DFT results

Q: What does r2SCAN+rVV10 shifted to the HSE06 gap give for RbLaHgTe<sub>3</sub> [Cmcm, no. 63]?
A: The refractive index at long wavelengths is 2.67, the electronic permittivity is 7.12, the refractive index at 589 nm is 3.10, the birefringence at long wavelengths is 0.161, the birefringence at 589 nm is 0.264 and the onset of direct absorption at 1 per μm is 1.91 eV.

Q: What does r2SCAN+rVV10 shifted to the HSE06 gap give for Na<sub>3</sub>Bi<sub>2</sub>NpSe<sub>6</sub> [C2/m, no. 12]?
A: The refractive index at long wavelengths is 2.73, the electronic permittivity is 7.46, the refractive index at 589 nm is 2.98, the birefringence at long wavelengths is 0.166, the birefringence at 589 nm is 0.223 and the onset of direct absorption at 1 per μm is 2.61 eV.

Q: What does r2SCAN shifted to the HSE06 gap give for RbKTeO<sub>4</sub> [Ama2, no. 40]?
A: The refractive index at long wavelengths is 1.62, the electronic permittivity is 2.62, the refractive index at 589 nm is 1.64, the birefringence at long wavelengths is 0.010, the birefringence at 589 nm is 0.010 and the Abbe number is 37.

Task: estimate the r2SCAN+U shifted to the HSE06 gap result for Lu<sub>2</sub>Co(SO<sub>4</sub>)<sub>2</sub>(TeO<sub>3</sub>)<sub>2</sub> [P-1, no. 2].
Answer: refractive index at long wavelengths 1.80, electronic permittivity 3.23, refractive index at 589 nm 1.82, birefringence at long wavelengths 0.093, birefringence at 589 nm 0.103 and Abbe number 42

Task: estimate the r2SCAN+rVV10 shifted to the HSE06 gap result for zirconium trichloride [C2/m, no. 12].
Answer: refractive index at long wavelengths 2.13, electronic permittivity 4.54, refractive index at 589 nm 2.39, birefringence at long wavelengths 0.464, birefringence at 589 nm 0.928 and onset of direct absorption at 1 per μm 1.47 eV

Task: estimate the r2SCAN shifted to the HSE06 gap result for CdPdF<sub>4</sub> [I4/mcm, no. 140].
Answer: refractive index at long wavelengths 1.70, electronic permittivity 2.89, refractive index at 589 nm 1.73, birefringence at long wavelengths 0.072, birefringence at 589 nm 0.082 and Abbe number 37

Q: What does r2SCAN shifted to the HSE06 gap give for cubic SrSnO3 [Pm-3m]?
A: The refractive index at long wavelengths is 1.89, the electronic permittivity is 3.59, the refractive index at 589 nm is 1.93, the Abbe number is 36, the onset of direct absorption at 1 per μm is 3.99 eV and the computed onset above band gap is 0.84 eV.

Task: estimate the r2SCAN shifted to the HSE06 gap+SOC result for IrNb3(PO4)6 [R3].
Answer: refractive index at long wavelengths 1.90, electronic permittivity 3.61, refractive index at 589 nm 2.09, birefringence at long wavelengths 0.002, birefringence at 589 nm 0.063 and onset of direct absorption at 1 per μm 1.96 eV

Task: estimate the r2SCAN shifted to the HSE06 gap result for CuMg14ZnO16 [Pmmm].
Answer: refractive index at long wavelengths 1.76, electronic permittivity 3.08, refractive index at 589 nm 1.80, birefringence at long wavelengths 0.157, birefringence at 589 nm 0.241 and Abbe number 14

Task: estimate the r2SCAN shifted to the HSE06 gap result for NaBa<sub>2</sub>LaF<sub>8</sub> [I-4m2, no. 119].
Answer: refractive index at long wavelengths 1.49, electronic permittivity 2.22, refractive index at 589 nm 1.50, birefringence at long wavelengths 0.002, birefringence at 589 nm 0.003 and Abbe number 89

Q: What does r2SCAN+rVV10 shifted to the HSE06 gap give for BaPrCuTe<sub>3</sub> [Cmcm, no. 63]?
A: The refractive index at long wavelengths is 2.85, the electronic permittivity is 8.13, the refractive index at 589 nm is 3.26, the birefringence at long wavelengths is 0.112, the birefringence at 589 nm is 0.287 and the onset of direct absorption at 1 per μm is 1.73 eV.

Q: What does r2SCAN shifted to the HSE06 gap+SOC give for calcium astatide [P-3m1, no. 164]?
A: The refractive index at long wavelengths is 2.15, the electronic permittivity is 4.62, the refractive index at 589 nm is 2.28, the birefringence at long wavelengths is 0.024, the birefringence at 589 nm is 0.037 and the Abbe number is 11.

Task: estimate the r2SCAN+U shifted to the HSE06 gap result for Ba<sub>2</sub>CuMn<sub>2</sub>F<sub>14</sub> [C2/c, no. 15].
Answer: refractive index at long wavelengths 1.59, electronic permittivity 2.53, refractive index at 589 nm 1.61, birefringence at long wavelengths 0.005, birefringence at 589 nm 0.007 and Abbe number 37

Q: What does r2SCAN+U shifted to the HSE06 gap give for Na<sub>4</sub>Sc<sub>3</sub>MoO<sub>8</sub> [R-3m, no. 166]?
A: The refractive index at long wavelengths is 1.97, the electronic permittivity is 3.88, the refractive index at 589 nm is 2.02, the birefringence at long wavelengths is 0.140, the birefringence at 589 nm is 0.164 and the Abbe number is 23.

Q: What does r2SCAN+rVV10 shifted to the HSE06 gap give for Tl<sub>2</sub>ReBr<sub>2</sub>Cl<sub>4</sub> [I4/mmm, no. 139]?
A: The refractive index at long wavelengths is 2.15, the electronic permittivity is 4.63, the refractive index at 589 nm is 2.26, the birefringence at long wavelengths is 0.026, the birefringence at 589 nm is 0.046 and the Abbe number is 12.

Task: estimate the r2SCAN+rVV10 shifted to the HSE06 gap result for C14H13ClO4 [P-1].
Answer: refractive index at long wavelengths 1.73, electronic permittivity 3.01, refractive index at 589 nm 1.77, birefringence at long wavelengths 0.254, birefringence at 589 nm 0.289 and Abbe number 24

Task: estimate the r2SCAN+U shifted to the HSE06 gap result for K₃UF₇ [#88].
Answer: refractive index at long wavelengths 1.47, electronic permittivity 2.15, refractive index at 589 nm 1.47, birefringence at long wavelengths 0.001, birefringence at 589 nm 0.001 and Abbe number 78
Experiment gives K3UF7 (phase not stated) a refractive index of 1.426 (at 589 nm, greatest principal value).

Q: What does r2SCAN+rVV10 shifted to the HSE06 gap give for Ga<sub>2</sub>TeS<sub>4</sub> [I4/m, no. 87]?
A: The refractive index at long wavelengths is 2.72, the electronic permittivity is 7.40, the refractive index at 589 nm is 2.96, the birefringence at long wavelengths is 0.476, the birefringence at 589 nm is 0.657 and the Abbe number is 8.6.

Task: estimate the r2SCAN+U shifted to the HSE06 gap result for Fe2SiO4 [Pnma].
Answer: refractive index at long wavelengths 1.83, electronic permittivity 3.35, refractive index at 589 nm 1.86, birefringence at long wavelengths 0.031, birefringence at 589 nm 0.034 and Abbe number 38
Experimentally, Fe2SiO4 (Pnma) has a refractive index of 1.85 (fayalite, approximate mean index), an electronic permittivity of 3.55 (along c, 295 K, oscillator fit to polarized infrared reflectance) and a size of the birefringence of 0.05 (fayalite, at 589 nm).

Task: estimate the r2SCAN shifted to the HSE06 gap result for lithium hydrazinium fluoroberyllate [Pna2<sub>1</sub>, no. 33].
Answer: refractive index at long wavelengths 1.41, electronic permittivity 1.99, refractive index at 589 nm 1.42, birefringence at long wavelengths 0.009, birefringence at 589 nm 0.009 and Abbe number 100
Measurements on it find a refractive index of 1.3999 (single crystal, at 577 nm, least principal value).

Q: What does r2SCAN+rVV10 shifted to the HSE06 gap give for KCu2IBr2 [P21/m]?
A: The refractive index at long wavelengths is 2.00, the electronic permittivity is 3.99, the refractive index at 589 nm is 2.06, the birefringence at long wavelengths is 0.062, the birefringence at 589 nm is 0.080 and the Abbe number is 20.

Q: What does r2SCAN+rVV10 shifted to the HSE06 gap give for Cs<sub>3</sub>CeY<sub>2</sub>S<sub>6</sub> [C2/m, no. 12]?
A: The refractive index at long wavelengths is 2.01, the electronic permittivity is 4.04, the refractive index at 589 nm is 2.06, the birefringence at long wavelengths is 0.048, the birefringence at 589 nm is 0.056 and the Abbe number is 26.

Q: What does r2SCAN shifted to the HSE06 gap give for Ba3LuB9O18 [P63/m]?
A: The refractive index at long wavelengths is 1.67, the electronic permittivity is 2.79, the refractive index at 589 nm is 1.68, the birefringence at long wavelengths is 0.082, the birefringence at 589 nm is 0.085 and the Abbe number is 70.

Q: What does r2SCAN+rVV10 shifted to the HSE06 gap give for C<sub>8</sub>H<sub>5</sub>NO [P2<sub>1</sub>/c, no. 14]?
A: The refractive index at long wavelengths is 1.85, the electronic permittivity is 3.42, the refractive index at 589 nm is 1.91, the birefringence at long wavelengths is 0.591, the birefringence at 589 nm is 0.666 and the Abbe number is 17.